Simulation summary

compound & symmetry & case & method & remark & result & measured \\
\hline
CaHgO$_2$ & R-3m & - & r2SCAN meta-GGA & - & elastic constant C33 263.6 GPa; elastic constant C44 2.10 GPa; Poisson's ratio (Hill average) 0.402 & - \\
chalcopyrite CuGaS$_2$ & - & -2% uniaxial strain parallel to [110] & r2SCAN meta-GGA & without LO-TO splitting & highest zone-center phonon frequency 366 cm⁻¹ & unstrained CuGaS2 (chalcopyrite, I-42d): highest zone-centre phonon 372 cm⁻¹ (Raman spectroscopy) \\
KTlHfF$_6$ & P312 & - & DFT (PBEsol) & - & volume 20.2 Å³ per atom & - \\
HfNb$_3$P$_4$ & Pm-3m & - & DFT-LDA & - & formation energy -0.85 eV per atom & - \\
BeHg$_3$SeTe$_3$ & R3m & - & DFT (PBEsol) & - & lowest optical phonon at the zone centre (negative if imaginary) 17.50 cm⁻¹ & - \\
CaInN & P4/nmm & - & optB86b-vdW & - & formation energy -0.69 eV per atom & - \\
Mg$_2$GeO$_4$ & Fd-3m & -3% uniaxial strain parallel to [001] & BLYP & - & volume 10.5 Å³ per atom & unstrained Mg2GeO4 (Fd-3m): volume 10.01 Å³/atom (diffraction) \\
La$_2$ScAg & P4mm & - & DFT (PBEsol) & - & resistivity times mean free path, ρλ (mean over directions) 10.76 10⁻¹⁶ Ω m²; resistivity times mean free path, ρλ (in the basal plane) 10.06 10⁻¹⁶ Ω m²; resistivity times mean free path, ρλ (along c) 12.52 10⁻¹⁶ Ω m²; Poisson's ratio (Hill average) 0.255; longitudinal speed of sound in a polycrystal 3.133 km/s; transverse speed of sound in a polycrystal 1.797 km/s & - \\
InAlBSb$_3$ & Pmn2$_1$ & - & r2SCAN meta-GGA & - & volume 27.0 Å³ per atom & - \\
AlB2N3 & Cm & -3% uniaxial strain along [100], other dimensions held & rev-vdW-DF2 & - & energy relative to the unstrained cell 6.430 meV/atom; uniaxial stress, positive in tension -7.861 GPa & - \\
ZrF$_4$ & Fdd2 & - & r2SCAN meta-GGA & - & lowest optical phonon at the zone centre (negative if imaginary) 80.60 cm⁻¹; mean electronic relative permittivity 2.246; long-wavelength refractive index (mean over directions) 1.499 & ZrF4 (monoclinic, C2/c): refractive index 1.59 (at 589 nm, single value) \\
Cs$_2$HgI & Cmcm & - & r2SCAN meta-GGA & - & lowest optical phonon at the zone centre (negative if imaginary) 11.09 cm⁻¹ & - \\
Cs$_3$Ag$_3$P$_2$ & R-3m & - & r2SCAN meta-GGA & - & static dielectric constant 11.3 & - \\
barium nickelate & No. 186 & -1% (0001) biaxial strain & r2SCAN meta-GGA & doubtful; without LO-TO splitting & highest zone-center phonon frequency 652 cm⁻¹ & - \\
HfAuAgZn & F-43m & - & WC & without LO-TO splitting & highest zone-center phonon frequency 152 cm⁻¹ & - \\
LaHfBiO$_6$ & P312 & - & DFT (PBEsol) & - & elastic Debye temperature 339.1 K & - \\
MgTe & F-43m & (001) plane strained biaxially by +0.8% & DFT (PBEsol) & - & static dielectric constant 8.0 & unstrained MgTe (β, wurtzite, P63mc): static permittivity 6.1 \\
CsBr$_3$ & R-3m & - & r²SCAN+rVV10+SOC & - & theoretical band gap 2.14 eV & - \\
NiPd$_2$O$_4$ & Cmmm & - & r2SCAN meta-GGA & - & volume 11.6 Å³ per atom & - \\
Cd2PdCuP2 & P-6m2 & - & r2SCAN meta-GGA & - & formation energy -0.07 eV per atom & - \\
Zn6SeSTe4 & I222 & -2.4% biaxial strain in the (010) plane, other dimensions held & RS-DDH & - & theoretical smallest direct gap 1.193 eV & - \\
Mo$_2$Rh$_3$Ni & P-6m2 & - & r2SCAN meta-GGA & - & density of states within about 0.2 eV of the Fermi level 0.858 states/eV per atom; spin polarisation near the Fermi level -21.70 %; largest spin moment on one atom 0.784 μB & - \\
ε-FeSi & P2$_1$3 & (001) plane strained biaxially by +3% & HSE06 hybrid DFT & - & theoretical band gap 1.36 eV & unstrained FeSi (B20 (ε), P213): band gap 0.05 eV \\
CaCu$_4$In & F-43m & +1.5% uniaxial strain parallel to [001] & HSE06 hybrid DFT & without LO-TO splitting & highest zone-center phonon frequency 231 cm⁻¹ & - \\
TaTi$_5$C$_3$ & R3 & - & DFT (PBEsol) & - & lowest optical phonon at the zone centre (negative if imaginary) 170.7 cm⁻¹ & - \\
LaAuZn2Ge & I4mm & - & PET-OMat-S (machine-learned potential) & - & formation energy -0.60 eV per atom & - \\
LaPt3Al2 & P6/mmm & +6.75% shear strain between [0001] and [11-20] & vdW-DF-C09 & - & density of states within about 0.2 eV of the Fermi level 0.338 states/eV per atom; energy relative to the unstrained cell 17.91 meV/atom; shear stress 4.690 GPa & - \\
CuAl$_3$As$_2$S$_2$ & P-4m2 & - & DFT (PBEsol) & - & formation energy -0.61 eV per atom & - \\
ScGa4AlP6 & P3m1 & - & r²SCAN+rVV10+SOC & - & theoretical smallest direct gap 2.023 eV & - \\
HfSb$_2$ & P4/nmm & - & LDA (VWN) & - & density of states within about 0.2 eV of the Fermi level 0.381 states/eV per atom & - \\
TiMo$_2$Mn & F-43m & lattice parameters set to WMo$_2$Mn values & DFT (PBEsol) & without LO-TO splitting & highest zone-center phonon frequency 286 cm⁻¹ & - \\
Hf$_6$C$_2$O & P-31m & - & MACE-MPA-0 (machine-learned potential) & - & formation energy -1.09 eV per atom & - \\